LDA predicts that Ge$_{7}$C in C2/m (ε$_{biax}$ = +2.25% in the (001) plane) has a volume per atom of 20.3 Å³/atom.

LDA predicts that marcasite-type osmium diantimonide has a volume per atom of 20.7 Å³/atom. In the lab, it shows a volume of 20.95 Å³/atom (diffraction).

PET-OMAD-S (machine-learned potential) gives AlZnAg$_{4}$La$_{2}$ in R$\bar{3}$m a volume per atom of 21.7 Å³/atom.

PBEsol predicts that In$_{3}$Au in I4/mmm has a volume per atom of 22.5 Å³/atom.

MACE-MPA-0 (machine-learned potential) predicts that SnTiSr$_{2}$O$_{6}$ in P4/mmm has a volume per atom of 13.0 Å³/atom.

PBE+D3(BJ) predicts that ZrSSe in P3m1 (remark: doubtful) has a volume per atom of 23.1 Å³/atom.

r²SCAN predicts that TmNiBi in F-43m has a volume per atom of 22.2 Å³/atom.

PBEsol predicts that indium monotelluride in Fm$\bar{3}$m (under 2 GPa) has a volume per atom of 28.1 Å³/atom. As measured, InTe (Fm-3m) at ambient pressure has a volume of 29.22 Å³/atom (diffraction).